DFT results

orthorhombic CI₃F [Pnma], P = 6 GPa
functional: rVV10
cell volume per atom: 25 Å3/atom

pyrite-type silicon dioxide [Pa3̄]
functional: DFT (LDA)
cell volume per atom: 7 Å3/atom
experiment: SiO2 (P3221): volume 12.58 Å³/atom (298 K, diffraction)

monoclinic ordered BaGeAs₀.₅P₁.₅ [C2]
functional: DFT-PBEsol
cell volume per atom: 26 Å3/atom

tetragonal Au₅AgSb [P4/mmm]
functional: vdW-DF
cell volume per atom: 21 Å3/atom

monoclinic Ca₄Mg₂As₂BiSb [Cm]
functional: DFT-PBEsol
cell volume per atom: 28 Å3/atom

hexagonal Fe₆In₂SnSb [P6̄m2]
functional: DFT-PBEsol
cell volume per atom: 16 Å3/atom

Cu2TeBr6 [R-3]
functional: HSE06+D3(BJ)
cell volume per atom: 27 Å3/atom

TiZr3Pt4 [Pmmm]
functional: DFT-PBEsol
cell volume per atom: 18 Å3/atom